DyCoSi2 (Cmcm): theory against experiment

Volume: calculated: r²SCAN 15.99 Å³/atom | expt.: 15.94 Å³/atom (diffraction)